Calculated properties

Within HSE, BeMg2Zn2Te5 in R3m, #160 (-2.4% uniaxial strain parallel to [1-100]) is found to have a calculated minimum direct energy gap of 2.583 eV.

Within B3LYP, wurtzite-stannite MgCu2SiSe4 (applied [010]–[100] shear of +2.25%) is found to have a calculated minimum direct energy gap of 2.457 eV.

Within mTASK, PbGaAlO4 in P4/nbm, #125 is found to have a calculated minimum direct energy gap of 4.439 eV.

Rb4Br3I in Cmmm, #65 was studied in LC-ωPBE, where its calculated minimum direct energy gap equals 9.879 eV, its shear modulus (VRH average) equals 6.23 GPa, its isotropic Young's modulus in the Voigt–Reuss–Hill (VRH) scheme equals 15.93 GPa, its Poisson's ratio (Voigt–Reuss–Hill average) equals 0.277, its polycrystalline longitudinal elastic wave velocity v_l equals 2.465 km/s and its isotropic aggregate V_S equals 1.369 km/s.

RbNaZn2As2 in P-3m1, #164 (constrained to the RbNaZn2P2 lattice) was studied in r²SCANh, where its calculated minimum direct energy gap equals 1.524 eV.

Measurements on SrS (Fm-3m) find a smallest direct gap of 4.83 eV (NaCl structure, 2 K, at X). Within WC, rock-salt SrS in Fm-3m is found to have a calculated minimum direct energy gap of 2.849 eV.

Within HSE, Rb2Ca2SbBi in P4mm is found to have a calculated minimum direct energy gap of 1.853 eV.

KZnAs in P63/mmc was studied in HSE, where its calculated minimum direct energy gap equals 1.097 eV.

BeZn2Te3 in P3m1, #156 (at 1.5 GPa) was studied in HSE, where its calculated minimum direct energy gap equals 2.811 eV.

MoSTe in Cm, #8 (+3% uniaxial strain parallel to [010]) was studied in HSE06+D3(BJ), where its calculated minimum direct energy gap equals 1.495 eV, its energy relative to the unstrained structure equals 9.603 meV per atom and its tension-positive uniaxial stress equals 4.950 GPa.

Within GGA-PBEsol, LiIBr2 in P63/mmc, #194 is found to have a calculated minimum direct energy gap of 0.619 eV.

Ga3PAs2 in P3m1 (+1.5% uniaxial strain along [0001], other dimensions held) was studied in RS-DDH, where its calculated minimum direct energy gap equals 1.200 eV.

Mg3ZnSe4 in Amm2, #38 ((010)-plane biaxial strain: +2%, cell clamped out of plane) was studied in HSE, where its calculated minimum direct energy gap equals 2.965 eV.

Within CAM-B3LYP, InGa2P3 in I-4m2 is found to have a calculated minimum direct energy gap of 4.792 eV.

Within DFT-LDA, Rb6Au2IBr3 in C2, #5 is found to have a calculated minimum direct energy gap of 3.191 eV.

KHBr2 in R-3m, #166 (-2.4% uniaxial strain parallel to [1-100]) was studied in HSE, where its calculated minimum direct energy gap equals 5.606 eV, its energy relative to the unstrained structure equals 0.336 meV per atom and its tension-positive uniaxial stress equals -0.104 GPa.

Within HSE, MgZnS2 in I41/amd, #141 is found to have a calculated minimum direct energy gap of 2.396 eV.

Measurements on GaAl3N4 (alloy, P63mc) find a band gap of 5.2 eV (film, doped, 295 K, photoluminescence). GaAl3N4 in Cm (-1.5% biaxial strain in the (001) plane) was studied in HSE, where its calculated minimum direct energy gap equals 5.053 eV.

C6N4 in P21/c, #14 (at 2 GPa) was studied in r²SCAN+D3(BJ), where its calculated minimum direct energy gap equals 2.072 eV.

Within r²SCAN, BaTaNbO6 in Cm, #8 (+1.5% uniaxial strain parallel to [001]) is found to have a calculated minimum direct energy gap of 4.225 eV.

Within HSE06+D3, AlSBr in Pmn21, #31 (constrained to the GaSBr lattice) is found to have a calculated minimum direct energy gap of 3.884 eV.

Within PBEsol+D3(BJ), Sn7GeAs8Se8 in P2 is found to have a calculated minimum direct energy gap of 1.298 eV.

In the lab, unstrained Cu2SiS3 (Cc) shows a band gap of 2.56 eV (powder). Within HSE, Cu2SiS3 in Cmc21, #36 (+1% uniaxial strain parallel to [100]) is found to have a calculated minimum direct energy gap of 2.765 eV, an energy relative to the unstrained structure of 0.531 meV per atom and a tension-positive uniaxial stress of 0.942 GPa.

Ca2InO3F in P4/nmm, #129 was studied in r²SCAN, where its calculated minimum direct energy gap equals 3.798 eV.

Within mBEEF, InVO4 in Pnc2, #30 is found to have a calculated minimum direct energy gap of 2.647 eV.

BaHfP2O8 in P-3m1, #164 (+0.75% (0001) biaxial strain) was studied in revPBE0, where its calculated minimum direct energy gap equals 7.049 eV.

Within HSE, NaBaBiWO6 in F-43m, #216 is found to have a calculated minimum direct energy gap of 2.858 eV.

Within WC, Hf3Ge3N8 in R-3m (+1.5% biaxial strain in the (11-20) plane) is found to have a calculated minimum direct energy gap of 1.534 eV.

Y2ScInN4 in Cmmm, #65 ((001)-plane biaxial strain: +2.4%, cell clamped out of plane) was studied in HSE, where its calculated minimum direct energy gap equals 1.802 eV.

Within HISS+SOC, Na2LiGaI4 in I4/mmm, #139 is found to have a calculated minimum direct energy gap of 2.759 eV.

Within HSE, Li2LaScTe4 in P2/m, #10 (constrained to the Li2LaYTe4 lattice) is found to have a calculated minimum direct energy gap of 1.657 eV.

Within HSE, Sc2InAlN4 in P3m1, #156 is found to have a calculated minimum direct energy gap of 2.860 eV.